DFT results

Sr3Pd3Ga2Sn (space group Cm) | DFT (r2SCAN) | V/N: 23.4 Å3/atom
zinc aluminate (ZnAl2O4) (space group Cmcm) | SevenNet-0 (machine-learned potential) | V/N: 9.0 Å3/atom [measured: ZnAl2O4 (Fd-3m): volume 9.46 Å³/atom (diffraction)]
ScZrP2 (space group P4/mmm) | DFT (r2SCAN) | electronic density of states near the Fermi level (within about 0.2 eV): 0.328 states/eV per atom | mean Fermi velocity ⟨vF⟩: 7.308 10⁵ m/s
ZrNbO4 (space group R-3m), uniaxial strain ε = -1% along [0001] | PET-MAD-S 1.6 (machine-learned potential) | V/N: 10.6 Å3/atom
Pb4TiRuO8 (space group Cmmm) | DFT (r2SCAN) | net magnetization: 0.14 μ_B/atom
Pd3Cu2In2 (space group R-3m), +1% equibiaxial strain in (0001), other strain components zero | HSEsol | calculated band gap: 0.00 eV
Ag2PbSiO4 (space group I-4) | DFT (LDA) | V/N: 13.7 Å3/atom
Mg2Be3SSe4 (space group R3m) | GW (G₀W₀@r²SCAN) | calculated minimum vertical band gap: 4.348 eV
ordered Zr0.5Ti2.5S4 (space group Cmmm), uniaxial strain ε = +1.5% along [001] | DFT (r2SCAN) (remark: doubtful) | strain energy Es: 1.552 meV atom⁻¹
C24H28N2O4 (space group C2/c), at 2 gigapascals | rVV10 | V/N: 8.1 Å3/atom [measured: C24H28N2O4 (C2/c) at ambient pressure: volume 9.47 Å³/atom (173 K, diffraction)]
ordered Cd0.2Mg0.8S0.6Te0.4 (space group Imm2) | TPSSh | calculated band gap: 2.16 eV
C4H9PO4Se (space group Pc), at 2 GPa | HSE06+D3 | lattice constant a: 6.886 angstrom | lattice parameter b: 5.005 angstrom | length of lattice vector c: 13.11 angstrom | density: 2.018 g cm⁻³ | average nearest-neighbor distance ⟨dNN⟩: 1.250 angstrom | shortest Se–neighbor distance in the first coordination shell: 1.927 angstrom
Cd2SnSe3S (space group Cm), Cm order with 50% unlike pairs | DFT (PBEsol) | relative energy vs. P1 ordering: 49.03 meV atom⁻¹
CoPd2NiSi4 (space group Pm) | DFT (PBEsol) | V/N: 13.1 Å3/atom
ordered W0.5Mo0.5NbAs2 (space group Pmm2) | DFT (r2SCAN) | density: 9.422 g cm⁻³ | average nearest-neighbor distance ⟨dNN⟩: 2.582 angstrom | lattice constant a: 3.388 angstrom | lattice parameter b: 3.389 angstrom | length of lattice vector c: 11.75 angstrom | mean W-site bond distance (CN = 6): 2.577 angstrom
W2S (space group C2/m) | DFT (r2SCAN) | V/N: 16.9 Å3/atom